Computed values

Task: estimate the rSCAN result for KNaVF$_6$ [F-43m] (+2% biaxial strain in the (001) plane, other dimensions held).
Answer: largest on-site spin moment 0.950 Bohr magnetons

Q: What does GGA-PBE give for NiSnNb2O8 [C2/m] (-0.5% biaxial strain in the (001) plane)?
A: The largest on-site spin moment is 1.576 Bohr magnetons, the elastic strain energy is 0.494 meV per atom and the mean in-plane stress σ$_∥$ (positive = tensile) is -0.869 GPa.

Q: What does GGA-PBE give for CuCrO2 [C2/m] (on the lattice of PdCrO2)?
A: The largest on-site spin moment is 2.705 Bohr magnetons.
As measured, CuCrO2 (R-3m) has an ordered moment of 2.8 μB (for Cr, give or take 0.2, the largest moment of an elliptical helix, at 5 K, by neutron diffraction, on a single crystal).

Q: What does r²SCAN give for MnCoGe$_2$O$_6$ [C2/c]?
A: The largest on-site spin moment is 4.560 Bohr magnetons.

Q: What does HSE give for a two-dimensional structure of CoBr$_2$ (on the lattice of CoCl2)?
A: The largest on-site spin moment is 2.626 Bohr magnetons.

Q: What does PBE+U give for Cr$_3$Mn$_3$Ag$_4$O$_{12}$ [F222]?
A: The largest on-site spin moment is 4.400 Bohr magnetons.

Task: estimate the GGA-PBEsol result for MgMn$_2$Se$_3$ [Cmcm] (+1.5% biaxial strain in the (001) plane).
Answer: largest on-site spin moment 4.550 Bohr magnetons

Task: estimate the PBE+U result for Mn$_4$HgGaO$_7$ [P6$_3$/mmc].
Answer: largest on-site spin moment 4.590 Bohr magnetons

Task: estimate the GGA-PBE result for NaCoCl$_3$ [Cmcm] (+1.6% biaxial strain in the (001) plane).
Answer: largest on-site spin moment 2.520 Bohr magnetons and mean in-plane stress σ$_∥$ (positive = tensile) 1.140 GPa

Q: What does PBE+U give for ordered CrTa$_{0.5}$Nb$_{0.5}$O$_4$ [Amm2]?
A: The largest on-site spin moment is 2.930 Bohr magnetons.

Q: What does vdW-DF-C09 give for BaMnAsCl [Cm] (+2.4% biaxial strain in the (001) plane)?
A: The largest on-site spin moment is 4.186 Bohr magnetons, the elastic strain energy is 6.956 meV per atom and the mean in-plane stress σ$_∥$ (positive = tensile) is 1.624 GPa.

Q: What does GGA-PBEsol give for ilmenite-type SnMnO$_3$?
A: The largest on-site spin moment is 4.000 Bohr magnetons.

Task: estimate the LDA result for a two-dimensional structure of CoF$_2$.
Answer: largest on-site spin moment 2.613 Bohr magnetons

Q: What does PBE+U give for CsMnPO4 [Pnma]?
A: The largest on-site spin moment is 4.590 Bohr magnetons.

Q: What does HSE give for H$_4$MnO$_2$BrCl [Cm]?
A: The largest on-site spin moment is 4.599 Bohr magnetons.

Q: What does GGA-PBEsol give for FePO$_3$ [R3m] (-1.5% biaxial strain in the (0001) plane, other dimensions held)?
A: The largest on-site spin moment is 3.714 Bohr magnetons and the mean in-plane stress σ$_∥$ (positive = tensile) is -4.898 GPa.

Q: What does PBE+D3(BJ) give for Nb3VSe4Te4 [P3m1]?
A: The largest on-site spin moment is 0.757 Bohr magnetons.

Task: estimate the r²SCAN result for SrMn2O5 [C2].
Answer: largest on-site spin moment 3.000 Bohr magnetons

Task: estimate the GGA-PBE result for La$_2$Ni$_7$As$_4$ [Pmn2$_1$].
Answer: largest on-site spin moment 0.000 Bohr magnetons

Task: estimate the r²SCAN result for La$_2$NiSnO$_6$ [Fm-3m] (at 10 GPa).
Answer: largest on-site spin moment 1.617 Bohr magnetons

Q: What does PBE+U give for Ca$_3$RhCrO$_6$ [R-3c]?
A: The largest on-site spin moment is 2.960 Bohr magnetons.

Q: What does GGA-PBEsol give for Na$_2$FeO$_3$ [Cmc2$_1$]?
A: The largest on-site spin moment is 2.605 Bohr magnetons.

Q: What does PBE0 give for orthorhombic LuCrO$_3$ (at 3 GPa) (remark: not the ground state)?
A: The largest on-site spin moment is 2.407 Bohr magnetons.
In the lab, LuCrO3 (Pnma) at ambient pressure shows an ordered moment of 2.51 μB (for Cr, 4.2 K).

Task: estimate the r²SCAN result for Rb$_2$KVF$_7$ [P4/mbm].
Answer: largest on-site spin moment 0.960 Bohr magnetons